First-principles data

We ran M11-L on Zn₃Ge₅ (R-3m) and found that its calculated E_gap is 0.00 eV.
We ran HISS on VWO5 (Amm2) (on the lattice of RuWO5) (remark: doubtful) and found that its calculated E_gap is 1.08 eV.
When AlGa₄ScSb₆ (P3m1) is calculated with HSE06 hybrid DFT, the calculated E_gap is 0.95 eV.
When N2O (Pnma) (at 1 GPa) is calculated with PBEsol+D3(BJ), the calculated E_gap is 5.70 eV.
We ran GW (G0W0 from PBE) on ZrSSe (P2₁/m) (-1.5% (100) biaxial strain) and found that its calculated E_gap is 1.09 eV. Experimentally, ZrSSe (P-3m1) has a band gap of 1.46 eV (single crystal, n-type, approximate).
When 2H-WSe₂ (+0.5% axial strain in the [11-20] direction) is calculated with DFT-LDA, the calculated E_gap is 0.93 eV. Experimentally, unstrained WSe2 (P63/mmc) has a band gap of 1.2 eV (indirect).
When NaCl-type LaSb is calculated with DFT (PBEsol), the calculated E_gap is 0.00 eV. In the lab, it shows a band gap of 0 eV (NaCl type, a metal, no gap).
We ran r2SCAN meta-GGA on alpha-GaN (applied [0001]–[1-100] shear of +3%) and found that its calculated E_gap is 2.23 eV. In the lab, unstrained GaN (wurtzite, P63mc) shows a band gap of 3.51 eV (2 K).
When PtAlS₂ (R-3m) is calculated with DFT (PBEsol), the calculated E_gap is 0.00 eV.
We ran HSE06 hybrid DFT on 2H-MoTe₂ and found that its calculated E_gap is 1.20 eV. In the lab, MoTe2 (P63/mmc) shows a band gap of 0.86 eV (2H, 300 K, near-infrared transmission in diamond anvil cell).
We ran HSE06 hybrid DFT on HgCaSrP₂ (Cmc2₁) and found that its calculated E_gap is 1.20 eV.
We ran HSE06+D3(BJ) on SnGe₂S₅Te (P1) and found that its calculated E_gap is 0.99 eV.
We ran HISS+SOC on ordered Cd₀.₅Hg₀.₅S (Pmn2₁) (keeping the CdHgSe₂ lattice) and found that its calculated E_gap is 1.29 eV.
When AgMgCsTe₂ (I-4m2) is calculated with r2SCAN meta-GGA, the calculated E_gap is 2.19 eV.
When Au3BiTe4 (C2/m) is calculated with r2SCAN meta-GGA, the calculated E_gap is 0.00 eV.
When SrMgS2O8 (P-3m1) (on the lattice of CaMgS2O8) is calculated with HSE06 hybrid DFT, the calculated E_gap is 8.14 eV.